{"formula": "Mg3BN3", "sg": "P4/mmm", "case": "+1.2% uniaxial strain along [001]", "xc": "PET-OMat-S (machine-learned potential)", "average volume per atom [Å³ per atom]": 11, "experiment": "unstrained Mg3BN3 (P63/mmc): volume = 12.46 Å³/atom (diffraction)"}